DFT results

DFT-r2SCAN gives CaZrSi2O7 in C2 (remark: doubtful) a conduction-band effective mass of 2.43 m0.
DFT-r2SCAN gives hexagonal Ti3VAl2N2 in P-6m2 a formation energy from the elements of -1.20 eV/atom.
DFT (LDA) predicts that InSnCrCl6 in P3 has a largest single-site spin moment (m_max) of 2.638 Bohr magnetons.
r2SCAN+SOC gives tetragonal Fe6GaCd in P4/mmm a total magnetic moment per atom of 1.93 Bohr magnetons per atom.
DFT-HSE06 predicts that orthorhombic Sb2Ga3As5 in Imm2 has an average volume per atom of 27.9 Å^3/atom.
PBEsol+D3(BJ) predicts that tetragonal Ga2Al2NAs3 in P-4m2 has a calculated band gap of 0.39 eV.
SevenNet-l3i5 (machine-learned potential) predicts that monoclinic Y4CoNi3Ga8 in Cm has a formation energy from the elements of -0.64 eV/atom.
MACE-MPA-0 (machine-learned potential) predicts that monoclinic Sn3Sc2Se3Te3 in C2/m has a formation energy from the elements of -0.75 eV/atom.
DFT-HSE06 predicts that orthorhombic PbS in Amm2 (under biaxial strain of +1.5% in the (001) plane) has an average volume per atom of 33.6 Å^3/atom. Experimentally, unstrained PbS (Fm-3m) has a volume of 25.86 Å³/atom (120 K, diffraction).
PET-OMat-S (machine-learned potential) gives monoclinic CoNi2Cu3Al6 in Pm (under biaxial strain of +4.5% in the (001) plane) an E_strain of 27.74 meV per atom and a mean in-plane normal stress in the tension-positive convention of 7.747 GPa.
MACE-MPA-0 (machine-learned potential) gives ZrPt5Ag2 in I4/mmm an average volume per atom of 16.7 Å^3/atom.
DFT-HSE06 gives tetragonal SrInAlS4 in P4/nbm a calculated band gap of 3.27 eV.
DFT-r2SCAN predicts that monoclinic In3Al3As4P2 in Cm (at 1.5 gigapascals) has a conduction-band effective mass of 0.18 m0.
DFT-HSE06 predicts that rhombohedral HgInPS in R3m (remark: doubtful: it includes the strain energy of another functional's geometry) has a formation energy from the elements of -0.31 eV/atom.
DFT-PBEsol gives monoclinic Ag4AlGa3Se8 in C2 a calculated band gap of 0.42 eV.
EAM (force field) predicts that trigonal Ti2Co4Al3 in P-3m1 has a lowest q = 0 optical phonon frequency ν_opt (minus sign if imaginary) of 64.10 cm^-1.
DFT-r2SCAN gives tetragonal Ta3Cr2Rh in P4/mmm (at the lattice parameters of Ta3Mo2Rh) a mean NN distance of 2.739 angstrom and an average of the 14 shortest interatomic distances from the Cr site of 2.944 angstrom.
DFT-PBEsol gives orthorhombic MnCoBi3 in Cmmm an electronic density of states near the Fermi level (within about 0.2 eV) of 0.601 states/eV per atom, a spin polarization P close to the Fermi level of -6.78 % and a largest single-site spin moment (m_max) of 3.660 Bohr magnetons.
rMS-RPBEl gives orthorhombic TaNbZr2Ti4As4 in Amm2 (remark: doubtful: it includes the strain energy of another functional's geometry) a formation energy from the elements of -0.82 eV/atom.
DFT-r2SCAN predicts that orthorhombic BaMg5Ni2 in Immm has a density of 3.474 g cm⁻³, a mean NN distance of 2.732 angstrom, a length of lattice vector a of 4.289 angstrom, a lattice parameter b of 8.083 angstrom, a lattice parameter c of 10.38 angstrom and an average of the 7 shortest interatomic distances from the Ni site of 2.690 angstrom.
r2SCAN-L predicts that monoclinic CaGeCl4 in C2/m (at the lattice parameters of CaSnCl4) (remark: doubtful) has a conduction-band effective mass of 0.90 m0.
HSE06+BSE predicts that zircon-type LuPO4 (remark: doubtful) has a lowest direct exciton binding energy of 2.857 eV, a lowest bright exciton energy of 5.190 eV, a strong-absorption onset (α = 10 μm⁻¹) of 5.254 eV, a reflectivity at 589 nm of 8.540 % and a refractive index n (λ = 589 nm) of 1.826. As measured, LuPO4 (I41/amd) has a refractive index of 1.675 (at 589 nm, in the basal plane).
DFT-PBEsol predicts that hexagonal AgHgAl2O4 in P-6m2 (at the lattice parameters of AgAuAl2O4) has an electronic density of states near the Fermi level (within about 0.2 eV) of 0.384 states/eV per atom.
mBEEF predicts that cubic NaBaCdSb in P-43m (remark: doubtful: it includes the strain energy of another functional's geometry) has a formation energy from the elements of -0.49 eV/atom.
DFT-r2SCAN predicts that tetragonal NbPt5Zn2 in I4/mmm (under biaxial strain of -3% in the (001) plane) (remark: doubtful) has an E_strain of 24.96 meV per atom.
DFT (LDA) gives tetragonal Ir3Co4Pt in P4mm a formation energy from the elements of 0.08 eV/atom.
DFT-HSE06 gives rosiaite-type NiSb2O6 in P-31m a largest single-site spin moment (m_max) of 1.782 Bohr magnetons. In the lab, NiSb2O6 (P42/mnm) shows an ordered moment of 1.6 μB (for Ni, 1.5 K, neutron powder diffraction).
DFT-r2SCAN predicts that tetragonal Ca6SnSiO2 in P4/mmm (P4/mmm-ordered, unlike-pair fraction 67%) has an energy difference ΔE with respect to the Fm-3m ordered configuration of -2.434 meV per atom.
DFT-r2SCAN gives monoclinic Cr2Fe5Pd3 in P2/m (strained +1.12% in shear between [001] and [010]) (remark: doubtful: the cells may be in different spin or electronic states, so their differences needn't come from the stated change) a mean NN distance of 2.585 angstrom, a distance from chromium to the closest atom in its first coordination shell of 2.510 angstrom and a maximum first-shell bond length around chromium of 2.720 angstrom.
DFT-PBEsol gives monoclinic LiBi4Sb3O14 in C2/c an average volume per atom of 13.4 Å^3/atom.
MACE-MPA-0 (machine-learned potential) gives ZrPd5In in P4/mmm an average volume per atom of 18.0 Å^3/atom.
DFT (LDA) gives monoclinic Ba3TaO6 in C2/m an electronic density of states near the Fermi level (within about 0.2 eV) of 1.104 states/eV per atom.